Computed values

DFT-PBEsol run on rhombohedral Ag2GeCdCl6 (R3) finished: single-crystal elastic constant C13 = 41.82 GPa, single-crystal elastic constant C33 = 53.85 GPa, single-crystal elastic constant C44 = 9.96 GPa, Voigt-Reuss-Hill Poisson ratio ν_VRH = 0.411, polycrystalline P-wave velocity = 3.734 km/s, transverse wave speed c_T in a polycrystalline solid = 1.453 km/s
DFT-PBEsol run on rhombohedral AuNiTe2 (R-3m) finished: single-crystal elastic constant C13 = 94.35 GPa, single-crystal elastic constant C33 = 122.4 GPa, single-crystal elastic constant C44 = 25.59 GPa, Drude plasma energy ħω_p averaged over directions = 6.848 eV, in-plane Drude plasma frequency = 7.172 eV, Drude ħω_p (c-axis component) = 6.150 eV
DFT-PBEsol run on tetragonal Pt2NiAl (P4/mmm) finished: single-crystal elastic constant C13 = 191.8 GPa, single-crystal elastic constant C33 = 303.0 GPa, single-crystal elastic constant C44 = 122.2 GPa, Voigt-Reuss-Hill Poisson ratio ν_VRH = 0.314, polycrystalline P-wave velocity = 5.003 km/s, transverse wave speed c_T in a polycrystalline solid = 2.605 km/s
HSE12s run on rhombohedral SrCO3 (R3m) finished: single-crystal elastic constant C13 = 30.92 GPa, single-crystal elastic constant C33 = 57.69 GPa, single-crystal elastic constant C44 = 24.24 GPa, Voigt-Reuss-Hill Poisson ratio ν_VRH = 0.258, polycrystalline P-wave velocity = 5.149 km/s, transverse wave speed c_T in a polycrystalline solid = 2.942 km/s; vs expt.: SrCO3 (Pnma): longitudinal speed of sound 5.3 km/s (isotropic average from Brillouin elastic constants), transverse speed of sound 2.8 km/s (isotropic average from Brillouin elastic constants)